First-principles data

- zinc-blende InP (space group F-43m), -2% biaxial strain in the (001) plane: CHGNet 0.3.0 (machine-learned potential) mean atomic volume 26.1 Å^3/atom; vs experimental value: unstrained InP (F-43m): volume 25.27 Å³/atom (diffraction)
- cubic PdSe<sub>2</sub>, +1.5% isotropic strain within the (110) plane: PBEsol mean atomic volume 20.1 Å^3/atom; vs experimental value: unstrained PdSe2 (Pbca): volume 21.20 Å³/atom (diffraction)
- BaCaZr2O6 (space group Pm): rigid-ion Morse (force field) mean atomic volume 14.5 Å^3/atom
- BiIO<sub>2</sub>Th<sub>2</sub> (space group P4mm, no. 99): LDA mean atomic volume 21.6 Å^3/atom
- PdPtSi<sub>2</sub>Ti<sub>2</sub> (space group Pmn2<sub>1</sub>, no. 31), +1.2% uniaxial strain parallel to [001]: r2SCAN mean atomic volume 14.8 Å^3/atom
- ordered CdS<sub>0.5</sub>Se<sub>0.5</sub> (space group P-4m2, no. 115): Stillinger-Weber (force field) mean atomic volume 26.2 Å^3/atom
- Ge<sub>2</sub>Ni<sub>3</sub>PtSi<sub>2</sub> (space group Pm, no. 6), +3% uniaxial strain parallel to [001]: MACE-MPA-0 (machine-learned potential) mean atomic volume 13.8 Å^3/atom
- MoN<sub>2</sub>Ti (space group R-3m, no. 166), at a pressure of 12 GPa: PET-OMAD-S (machine-learned potential) mean atomic volume 9.2 Å^3/atom
- NbP (space group I4<sub>1</sub>md, no. 109): PET-OMat-S+D3(BJ) (machine-learned potential) mean atomic volume 15.6 Å^3/atom
- Al3PAs2 (space group Imm2): r2SCAN mean atomic volume 22.1 Å^3/atom
- Sc2AlInN4 (space group C2): PET-OMat-S (machine-learned potential) mean atomic volume 11.2 Å^3/atom
- ordered Sc<sub>0.5</sub>Ga<sub>0.5</sub>N (space group P4/mmm, no. 123), +3% isotropic strain within the (001) plane: PBEsol mean atomic volume 10.9 Å^3/atom
- Ag<sub>2</sub>AuIn (space group Fm-3m, no. 225), at a pressure of 6 GPa: MACE-MPA-0 (machine-learned potential) mean atomic volume 17.9 Å^3/atom
- MoSeTe (space group Pm, no. 6), +1.6% isotropic strain within the (001) plane: rev-vdW-DF2 mean atomic volume 23.5 Å^3/atom
- Au<sub>4</sub>GeLa<sub>2</sub>Zn (space group R-3m, no. 166): PBEsol mean atomic volume 21.4 Å^3/atom
- Tl2Ga2SSe3 (space group P3m1): PBE+D3(BJ) mean atomic volume 26.6 Å^3/atom